Simulation summary

r2SCAN+D3(BJ)-ATM run on La3PtCu (C2/m) finished: V/N = 28 A^3/atom
GGA-PBEsol run on tetragonal RhTi5Sb2 (I4/mcm) finished: V/N = 17 A^3/atom; vs experiment: volume = 18.26 Å³/atom (diffraction)